[PBEsol] UPdSn in P6/mmm: ΔH_f = -0.21 eV atom⁻¹
[r2SCAN+D3(BJ)] C2H6N10O2 in P-1: ΔH_f = 0.04 eV atom⁻¹; vs lab value: formation enthalpy 425.7 kJ/mol, or 0.2206 eV/atom (oxygen bomb combustion calorimetry)
[SCAN] HI in Pnma (remark: doubtful: it includes the strain energy of another functional's geometry): ΔH_f = -0.11 eV atom⁻¹
[MS1] Hg5ZnSe3Te3 in P3m1 (remark: doubtful: it includes the strain energy of another functional's geometry): ΔH_f = -0.25 eV atom⁻¹
[r2SCAN+D3(BJ)] AuInF5 in P4/n: ΔH_f = -1.76 eV atom⁻¹
[r2SCAN] Si2GeC3 in Cm, Cm order with 36% unlike pairs: ΔH_f = -0.12 eV atom⁻¹
[mBEEF] VTaSiC3 in P3m1: ΔH_f = 0.06 eV atom⁻¹
[LDA] CrSiS3 in R-3 (remark: not the ground state; doubtful: it includes the strain energy of another functional's geometry): ΔH_f = -0.73 eV atom⁻¹
[rev-vdW-DF2] Sr2Pd2Al in Fdd2: ΔH_f = -0.68 eV atom⁻¹
[optPBE-vdW] PbZnTe2 in I-42d: ΔH_f = -0.30 eV atom⁻¹
[OFR2] europium diselenide in P4/nmm (remark: doubtful: it includes the strain energy of another functional's geometry): ΔH_f = -1.55 eV atom⁻¹
[r2SCAN-L] AgScSiSe4 in I-4: ΔH_f = -0.79 eV atom⁻¹
[r2SCAN] TiNbO4 in I-4m2: ΔH_f = -3.07 eV atom⁻¹
[PBEsol] Eu4La4Sb3As in Amm2: ΔH_f = -0.93 eV atom⁻¹
[LDA] cubic double perovskite Ba2LuBiO6 (remark: doubtful: it includes the strain energy of another functional's geometry): ΔH_f = -2.77 eV atom⁻¹
[PBEsol] CdGePBi in I212121: ΔH_f = 0.11 eV atom⁻¹
[r2SCAN] TaTi2 in Cmmm: ΔH_f = 0.13 eV atom⁻¹
[RPA@r2SCAN] RbKCu2H4 in F-43m: ΔH_f = -0.10 eV atom⁻¹
[PBEsol] FePt4Co4 in I4/mmm: ΔH_f = -0.10 eV atom⁻¹
[r2SCAN] YSc2Ga2N5 in R3m: ΔH_f = -1.29 eV atom⁻¹
[r2SCAN+D4] C7H8P4Te in P21 (remark: doubtful: it includes the strain energy of another functional's geometry): ΔH_f = 0.13 eV atom⁻¹
[SCAN+rVV10] calcium indate in R-3m (remark: doubtful: it includes the strain energy of another functional's geometry): ΔH_f = -2.21 eV atom⁻¹
[HSE06] ordered PdTe0.5Se1.5 in Pc (remark: doubtful: it includes the strain energy of another functional's geometry): ΔH_f = -0.28 eV atom⁻¹
[MS0] copper(I) phosphate in P-43m: ΔH_f = -1.09 eV atom⁻¹
[TPSS] titanium diselenide in R-3m (remark: doubtful: it includes the strain energy of another functional's geometry): ΔH_f = -1.17 eV atom⁻¹
[PBEsol] Fe4Co2PtNi3 in Amm2: ΔH_f = -0.05 eV atom⁻¹
[PBEsol+D3] CuIn4AlTe8 in P-42m (remark: doubtful: it includes the strain energy of another functional's geometry): ΔH_f = -0.24 eV atom⁻¹
[optB88-vdW] Sr3NiAs2O9 in P-3m1 (remark: doubtful: it includes the strain energy of another functional's geometry): ΔH_f = -2.10 eV atom⁻¹
[HSE06] Li3MoO3Cl3 in R3: ΔH_f = -1.81 eV atom⁻¹
[r2SCAN] Hf2SnS4Te2 in P3m1 (remark: doubtful: it includes the strain energy of another functional's geometry): ΔH_f = -1.13 eV atom⁻¹
[r2SCAN+rVV10] BiIn2FeO6 in R3 (remark: not the ground state): ΔH_f = -1.62 eV atom⁻¹
[PET-OMat-S (machine-learned potential)] Ca2Pt2Al in Immm: ΔH_f = -0.99 eV atom⁻¹